Simulation summary

K4CoNi3F12 (space group Im-3m) / PBE+U / net magnetic moment μ: 0.05 μB/atom
orthorhombic SrTiPt₂Ga₂ (space group Imm2, #44), at 2 GPa / PBEsol / average volume per atom: 18.8 A^3/atom
orthorhombic Co₂PtAl (space group Pmmm, #47), +1.6% (100) biaxial strain, out-of-plane dimension fixed / PBE / net magnetic moment μ: 0.67 μB/atom
monoclinic ordered WS₁.₂₅Se₀.₇₅ (space group Pm, #6), Pm ordered phase, 40% dissimilar pairs / r²SCAN0 (remark: doubtful: it includes the strain energy of another functional's geometry) / relative energy vs. the Pm ordering with 45% heteroatomic pairs: 3.954 meV per atom
orthorhombic HfTaN (space group Pmn2₁, #31), Pmn21 ordered phase, 42% dissimilar pairs / r²SCAN / ΔH_f: -1.23 eV atom⁻¹
ordered Hf₀.₇₅Ti₀.₂₅S₀.₂₅Se₁.₇₅, 2D sheet, under an in-plane biaxial strain of +1% / PBEsol / electron affinity χ: 5.33 eV
trigonal InGa₂BN₄ (space group P3m1, #156), at 4 GPa / r²SCAN / electron effective mass: 0.21 m_0
antiperovskite Sc₃InN (space group Pm3̄m, #221) / MACE-MPA-0 (machine-learned potential) / average volume per atom: 17.9 A^3/atom [observed: volume 17.60 Å³/atom (diffraction)]
orthorhombic ordered Ta₀.₅Nb₀.₅N (space group Pmma, #51), under uniaxial strain of +0.5% in the [010] direction / PET-OMat-S (machine-learned potential) / average volume per atom: 10.9 A^3/atom
monoclinic ordered WSe₁.₅S₀.₅ (space group Cm, #8), +3% (100) biaxial strain / LDA (VWN) / calculated smallest direct gap: 1.306 eV
trigonal InGaBSb₃ (space group P3m1, #156) / PET-OMAD-S (machine-learned potential) / average volume per atom: 26.5 A^3/atom
Au3Zn2 (space group R-3m) / PET-MAD-S 1.6 (machine-learned potential) (remark: without LO-TO splitting) / maximum zone-center phonon frequency (no LO-TO splitting): 200 cm⁻¹
trigonal ordered W₀.₅Mo₀.₅N (space group P3m1, #156), -3% (0001) biaxial strain / PBE / average volume per atom: 9.8 A^3/atom
monoclinic Cr₅Te₈ (space group C2/m, #12), +2% (001) biaxial strain, out-of-plane dimension fixed / PBE / density of states within about 0.4 eV of the Fermi energy: 0.336 states/eV per atom / spin polarization P close to the Fermi level: 18.12 % / max. atomic spin moment m_s: 3.369 μB
Sn2S2SeTe (space group P3m1) / LDA / density of states within about 0.2 eV of the Fermi energy: 0.248 states/eV per atom
rhombohedral CeZr (space group R3̄m, #166) / TPSS / density of states within about 0.2 eV of the Fermi energy: 2.335 states/eV per atom / avg. Fermi velocity v_F: 2.657 10⁵ m/s
orthorhombic ordered Sn₀.₅Ge₀.₅ (space group Fmmm, #69) / PET-OMAD-S (machine-learned potential) / min. optical phonon freq. at Γ (imag. as negative): 43.02 cm⁻¹
omega-zirconium / PW91 / average volume per atom: 23.0 A^3/atom [observed: Zr (Im-3m): volume 23.72 Å³/atom (diffraction)]
rutile tin dioxide, +0.8% (001) biaxial strain / MACE-MPA-0 (machine-learned potential) / total energy per atom referenced to zero strain: 1.298 meV per atom / mean in-plane stress σ_∥ (positive = tensile): 2.050 GPa
monoclinic MgMnSe₂ (space group Cm, #8), +0.5% (001) biaxial strain / PET-OMat-S+D3(BJ) (machine-learned potential) / average volume per atom: 25.3 A^3/atom
α-ferric oxide (space group R3̄c, #167) / PBE (remark: doubtful: the run may have ended in a false, metastable or unconverged electronic or spin state) / average volume per atom: 10.2 A^3/atom [observed: volume 10.09 Å³/atom (diffraction)]
trigonal Mn₃HgSeSTe₂ (space group P3m1, #156) / MACE-MPA-0 (machine-learned potential) (remark: without LO-TO splitting) / maximum zone-center phonon frequency (no LO-TO splitting): 284 cm⁻¹
orthorhombic TaNb₂CN₂ (space group Imm2, #44), +1.5% (001) biaxial strain / r²SCAN / density of states within about 0.2 eV of the Fermi energy: 0.287 states/eV per atom / total energy per atom referenced to zero strain: 8.142 meV per atom / mean in-plane stress σ_∥ (positive = tensile): 7.982 GPa
FeNbO4 (space group Cmcm) / PBEsol (remark: doubtful) / ΔH_f: -1.97 eV atom⁻¹
monoclinic ordered W₀.₅Mo₀.₅Te₂ (space group C2/m, #12), under uniaxial strain of -0.75% in the [010] direction / rev-vdW-DF2 / total energy per atom referenced to zero strain: 0.583 meV per atom / σ (uniaxial, tension positive): -0.943 GPa
CaMn2SbBi (space group P3m1) / PET-OMat-S (machine-learned potential) / C44: 9.72 GPa
SnPtSe₄, 2D sheet, using the SnPtS₄ cell parameters / PBE / calculated smallest direct gap: 1.096 eV
L12 TaIr₃ (space group Pm3̄m, #221) / PBE / average volume per atom: 15.0 A^3/atom [observed: volume 14.70 Å³/atom (diffraction)]
monoclinic RbAg₇Fe₂O₆ (space group C2/m, #12) / r²SCAN / max. atomic spin moment m_s: 3.580 μB
monoclinic Na₂Nb₄O₁₁ (space group C2/m, #12) / PBEsol (remark: doubtful) / harmonic mean of the directional hole effective masses: 3.361 m_0
rhombohedral sodium bismuth sulfide (space group R3̄m, #166) / SevenNet-0 (machine-learned potential) / average volume per atom: 24.4 A^3/atom
trigonal NbTa₂ReTe₈ (space group P3m1, #156) / optB88-vdW / calculated band gap: 0.00 eV